| crystal | symmetry | case | lab value | method | remark | result |
|---|---|---|---|---|---|---|
| rhombohedral AgAu | R-3m | - | Ag0.5Au0.5 (alloy, Fm-3m): formation enthalpy = -0.95 kcal/mol, or -0.0412 eV/atom (solid solution) | r2SCAN | - | enthalpy of formation -0.06 eV atom⁻¹ |
| β-cobalt aluminide | - | - | - | PBEsol | - | electronic density of states near the Fermi level (within about 0.2 eV) 0.428 states/eV per atom; average v_F 3.184 10⁵ m/s |
| hexagonal BaHfNi4Al6 | P6/mmm | -3% uniaxial strain along [1-100] | - | revTPSS | - | electronic density of states near the Fermi level (within about 0.4 eV) 0.554 states/eV per atom |
| orthorhombic Nb2MoSi6 | C222 | -2.25% biaxial strain in the (001) plane | - | r2SCAN | - | maximum distance from Nb to its first-shell neighbors 2.722 Å; (001) out-of-plane strain 1.108 % |
| stannous oxide | - | isolated sheet, -1% uniaxial strain along a shortest lattice vector | - | r2SCAN | - | E_vac − E_CBM 2.36 eV |
| hexagonal TiMoS4 | P-6m2 | - | - | LDA | doubtful | electronic density of states near the Fermi level (within about 0.2 eV) 0.223 states/eV per atom |
| tetragonal CABB | P4/mmm | +4.5% uniaxial strain along [100] | - | PBEsol | - | E_strained − E_unstrained 8.567 meV atom⁻¹; axial stress under uniaxial loading (tensile positive) 1.716 GPa |
| wurtzite ZnO | P63mc | -0.8% uniaxial strain along [1-100] | unstrained ZnO (P63mc): volume = 11.90 Å³/atom (293 K, diffraction) | PBE+U | - | volume 11.7 Å³ per atom |
| orthorhombic LaYAl2O6 | Imm2 | - | - | HSE06@PBE | - | calculated lowest direct bandgap 6.007 eV |
| GeSn2C3 | P3m1 | - | - | LDA | - | volume 14.4 Å³ per atom |
| cubic LAO | - | - | - | SCAN | doubtful | m_h* (harmonic average over directions) 0.915 m_e |
| orthorhombic RuCo2NiSi8 | Cmmm | - | - | PBEsol | - | maximum distance from Co to its first-shell neighbors 2.332 Å |
| hexagonal Cr6GaBi | P-6m2 | - | - | r²SCAN+rVV10 | - | electronic density of states near the Fermi level (within about 0.2 eV) 0.846 states/eV per atom; spin polarization P close to the Fermi level 47.26 %; largest on-site spin moment 1.035 μB |
| tetragonal Sn3Ge | P-4m2 | - | - | PW91 | - | lowest zone-centre optic mode frequency (negative when imaginary) 42.17 1/cm |
| tetragonal gold monobromide | P42/ncm | - | a = 4.296, c = 12.146 Å (diffraction); AuBr (tetragonal): density = 8.2 g/cm³ (298 K) | PBE+D3(BJ) | - | volumetric mass density 8.418 g/cm^3; unit-cell edge length a 4.205 Å; c 12.36 Å |
| SnSi2Ge3 | Imm2 | +0.5% uniaxial strain along [001] | - | r2SCAN | - | lowest zone-centre optic mode frequency (negative when imaginary) 73.56 1/cm |